DFT results

| formula | symmetry | theory | volume [Å³ per atom] | experiment |
|---|---|---|---|---|
| Ca2N3V | Cmcm, orthorhombic | r2SCAN | 13.0 | Ca2N3V (C2/c): volume = 14.09 Å³/atom (293 K, diffraction) |
| HKO6Ru2 | Cc, monoclinic | r2SCAN | 13.3 | - |
| Np2Zr3Si4 | P21/c | r2SCAN | 20.4 | - |
| Au3Se2Tl | P21/m, monoclinic | r2SCAN+rVV10 | 25.9 | - |